First-principles data

Calculations on AlB₂P₃ (P3m1, no. 156) with rev-vdW-DF2 yield an atomic volume of 14 Å³/atom.
Calculations on SrCu₃Ga (I4mm, no. 107) with DFT (r2SCAN) yield an atomic volume of 18 Å³/atom.
With DFT (r2SCAN), we obtain for ordered Si₀.₅Ge₀.₂₅Sn₀.₂₅ (P3m1, no. 156) an atomic volume of 24 Å³/atom.
With rev-vdW-DF2, we obtain for CsNaLiTaS₄ (I4̄, no. 82) (2 GPa) an atomic volume of 26 Å³/atom.
With rVV10, we obtain for GeCl₄ (I4̄2m, no. 121) an atomic volume of 28 Å³/atom. In the lab, GeCl4 (P21/c) shows a volume of 29.76 Å³/atom (193 K, diffraction).
Calculations on KTe (Pbam) (-1.6% biaxial strain in the (001) plane) with DFT (r2SCAN) yield an atomic volume of 35 Å³/atom. In the lab, unstrained KTe (P63/mmc) shows a volume of 42.70 Å³/atom (diffraction).
Calculations on Ga₃AlAsP₃ (Pmm2, no. 25) with mBEEF yield an atomic volume of 21 Å³/atom.
With PET-OMAD-S+D3(BJ) (machine-learned potential), we obtain for Na₂InGaH₄ (Amm2, no. 38) an atomic volume of 15 Å³/atom.
Calculations on CsLaTe₂ (R3m, no. 160) (+1.2% [112̄0] uniaxial strain) with MACE-MPA-0+D3(BJ) (machine-learned potential) yield an atomic volume of 43 Å³/atom.
Calculations on Ca₂Cu₃ (P3̄m1, no. 164) with WC yield an atomic volume of 23 Å³/atom.
Calculations on InGa₃P₃Sb (Pm, no. 6) with PBE0 yield an atomic volume of 24 Å³/atom.
Calculations on ScHfSnN (P3̄m1, no. 164) with PET-OMAD-S (machine-learned potential) yield an atomic volume of 16 Å³/atom.